HSEsol predicts that Ni₃P (I4̄, #82) has an atomic volume of 10.5 Å³/atom. Experiment gives it a volume of 10.98 Å³/atom (diffraction).
DFT (LDA) predicts that B2 ScIr (Pm-3m) has an atomic volume of 15.8 Å³/atom. Experimentally, ScIr (Pm-3m) has a volume of 16.48 Å³/atom (diffraction).
vdW-DF-cx gives AlCTi₂ MAX phase an atomic volume of 13.7 Å³/atom.
optB86b-vdW predicts that Li₂O₃Si (Cmc2₁, #36) has an atomic volume of 9.9 Å³/atom. Experiment gives Li2O3Si (Cmc21) a volume of 9.84 Å³/atom (diffraction).
PBE+D3 predicts that Ba₂O₈V₂Zn (P2₁/c, #14) has an atomic volume of 15.2 Å³/atom. In the lab, it shows a volume of 15.12 Å³/atom (diffraction).
revPBE+D3 predicts that xenotime-type LuO₄P has an atomic volume of 11.6 Å³/atom. Measurements on it find a volume of 11.44 Å³/atom (298 K, diffraction).
r2SCAN+rVV10 gives rhombohedral InSe an atomic volume of 29.4 Å³/atom.
optB86b-vdW predicts that demicheleite-(Cl) (BiClS) has an atomic volume of 25.7 Å³/atom. When BiClS (Pnma) is measured, the volume is 25.33 Å³/atom (diffraction).